First-principles data

1. Pt2Y3 in R-3, #148: DFT (r2SCAN) volume per atom 24.3 A^3/atom
2. PbMgLi2 in Fm-3m, #225: DFT (r2SCAN) volume per atom 19.4 A^3/atom [measured: volume = 19.49 Å³/atom (diffraction)]
3. FeO in Cccm: r²SCAN+U volume per atom 12.2 A^3/atom [measured: FeO (R-3m): volume = 10.04 Å³/atom (12 K, diffraction)]
4. BiBaO2F in Cmcm, #63: r²SCANh volume per atom 19.5 A^3/atom
5. UNiBa2O6 in Fm-3m, #225: r²SCAN+U volume per atom 14.6 A^3/atom
6. RbFe(SeO4)2 in P-3: r²SCAN+U volume per atom 15.6 A^3/atom
7. Co4MnY in Cmmm, #65: DFT (r2SCAN) volume per atom 14.5 A^3/atom
8. CuKC2 in P42/mmc, #131: DFT (r2SCAN) volume per atom 22.5 A^3/atom [measured: volume = 22.92 Å³/atom (diffraction)]
9. DyLiRb2Br6 in Fm-3m, #225: r²SCAN+rVV10 volume per atom 32.0 A^3/atom [measured: DyLiRb2Br6 (I4/mmm): volume = 32.70 Å³/atom (diffraction)]
10. NaB3P in P-3m1: hybrid DFT (HSE06) volume per atom 13.3 A^3/atom
11. LiYSiSe4 in Pnma: r²SCAN+rVV10 volume per atom 25.0 A^3/atom
12. pyrite-type OsO2: DFT (r2SCAN) volume per atom 9.7 A^3/atom [measured: OsO2 (P42/mnm): volume = 10.75 Å³/atom (diffraction)]
13. CrSiP2 in C2, #5: DFT (r2SCAN) volume per atom 19.2 A^3/atom
14. FeP2O6 in I-42m: DFT (r2SCAN) volume per atom 17.8 A^3/atom [measured: FeP2O6 (C2/c): volume = 12.09 Å³/atom (295 K, diffraction)]
15. NiCo3GdB4 in Pmn21, #31: DFT (r2SCAN) volume per atom 9.8 A^3/atom
16. BaNaP in P-62m, #189: hybrid DFT (HSE06) volume per atom 28.3 A^3/atom [measured: volume = 28.37 Å³/atom (diffraction)]
17. Al3Rh4Sc in I4/mmm, #139: DFT (r2SCAN) volume per atom 14.0 A^3/atom
18. TaCu2RbSe4 in Ama2, #40: DFT (r2SCAN) volume per atom 27.0 A^3/atom [measured: volume = 26.66 Å³/atom (diffraction)]
19. HfCuCsS3 in Cmcm, #63: DFT (r2SCAN) volume per atom 23.8 A^3/atom
20. NbAlLa2O6 in P-1, #2: DFT (r2SCAN) volume per atom 12.2 A^3/atom
21. Mo2TiMgO6 in Imm2, #44: r²SCAN+U volume per atom 11.7 A^3/atom
22. MnNiN2 in R-3m, #166: DFT (r2SCAN) volume per atom 8.7 A^3/atom
23. PNH3Cl3 in Cm, #8: r²SCAN+D4 volume per atom 17.3 A^3/atom
24. LaNaAs2 in Cmcm, #63: DFT-PBE volume per atom 26.3 A^3/atom
25. Fe5Li3S8 in P-4, #81: r²SCAN+rVV10 volume per atom 19.1 A^3/atom
26. delafossite AgLuO2 in R-3m, #166: r²SCAN+rVV10 volume per atom 15.4 A^3/atom
27. BeNi2Mn2 in P4/mmm, #123: r²SCAN+rVV10 volume per atom 10.9 A^3/atom
28. MoAg2O4 in Fddd, #70: DFT-PBE volume per atom 18.2 A^3/atom [measured: MoAg2O4 (Fd-3m): volume = 14.45 Å³/atom (298 K, diffraction)]
29. RuNiSbO6 in P42nm, #102: r²SCAN+U volume per atom 10.8 A^3/atom
30. tetragonal InLiO2: r²SCAN+rVV10 volume per atom 10.7 A^3/atom
31. Mn2CaCl6 in C2/m, #12: r²SCAN+rVV10 volume per atom 24.1 A^3/atom
32. InCu2Gd2H2 in P4/mbm, #127: DFT (r2SCAN) volume per atom 15.9 A^3/atom